Calculated properties

compound & space group & functional & modulus of rigidity (G) [GPa] & tensile modulus [GPa] & experimental value \\
\hline
ScV₁₅O₂₄ & P1 & r2SCAN+U & 92 & 242 & - \\
hcp scandium & - & r2SCAN+rVV10 & 38 & 93 & shear modulus 29.1 GPa (CRC handbook value), Young's modulus 74.4 GPa (CRC handbook value) \\
CaCd₃Se₄ & P4̄3m & r2SCAN+rVV10 & 9 & 26 & - \\
LuWO₄ & P2/c & r2SCAN+U & 75 & 198 & - \\
In₃AsSe₃ & Cm & r2SCAN+rVV10 & 17 & 43 & - \\
ScSe₅ & Cmcm & DFT (LDA) & 10 & 28 & - \\
SmBi3S6 & P21/m & r2SCAN+rVV10 & 20 & 52 & - \\
SrZnBi₂ & I4/mmm & DFT-r2SCAN & 21 & 53 & - \\
orthorhombic Ca2Si & Pnma & r2SCAN+rVV10 & 25 & 61 & - \\
ThTa2O7 & C2/m & DFT-r2SCAN & 58 & 158 & - \\
CdInAsS & R3m & DFT-r2SCAN & 23 & 62 & - \\
Ni2Bi3 & P63/mmc & DFT-r2SCAN & 22 & 60 & - \\
Co₂Ir & Cm & DFT-r2SCAN & 121 & 314 & - \\
CaCuSn & F-43m & DFT-r2SCAN & 17 & 47 & - \\
WPt₁₂ & Im3̄ & DFT-r2SCAN & 67 & 184 & - \\
Ba₄Cu₂O₇ & C2/m & r2SCAN+U & 14 & 40 & - \\
Cu₂HgSiTe₂Se₂ & Fmm2 & r2SCAN+rVV10 & 23 & 61 & - \\
BiCuP2Te6 & R-3 & r2SCAN+rVV10 & 13 & 33 & - \\
Ti3V3Si2B & P-62m & DFT-r2SCAN & 107 & 263 & - \\
MgHg₂Te₃ & Imm2 & DFT-r2SCAN & 14 & 37 & - \\
AuGa & Pnma & DFT-r2SCAN & 28 & 77 & - \\
BaTmCo₄O₇ & P1 & r2SCAN+U+rVV10 & 38 & 104 & - \\
TiVB₂ & Amm2 & DFT-r2SCAN & 215 & 500 & - \\
AgUF₆ & P4₂/mcm & r2SCAN+U & 5 & 16 & - \\
Ca₄GeN₄ & P2₁/c & DFT-r2SCAN & 53 & 134 & - \\
Pd₄Zn₉ & I4̄2m & DFT-r2SCAN & 36 & 98 & - \\
Ba₄CaCu₂O₆(CO₃) & Amm2 & r2SCAN+U+rVV10 & 36 & 94 & - \\
Li₆Ir₂Zn & R3̄m & DFT-r2SCAN & 29 & 77 & - \\
hexagonal BTO & - & DFT-r2SCAN & 85 & 216 & BaTiO3 (P4mm): shear modulus 37 GPa (298 K), Young's modulus 110 GPa \\
TaCuSi & Pnma & DFT-r2SCAN & 108 & 276 & - \\
MgAg₆Cd & Pmm2 & DFT-r2SCAN & 27.4 & 74.9 & - \\
RbSr₂Nb₃O₁₀ & P4/mmm & DFT-r2SCAN & 33 & 89 & - \\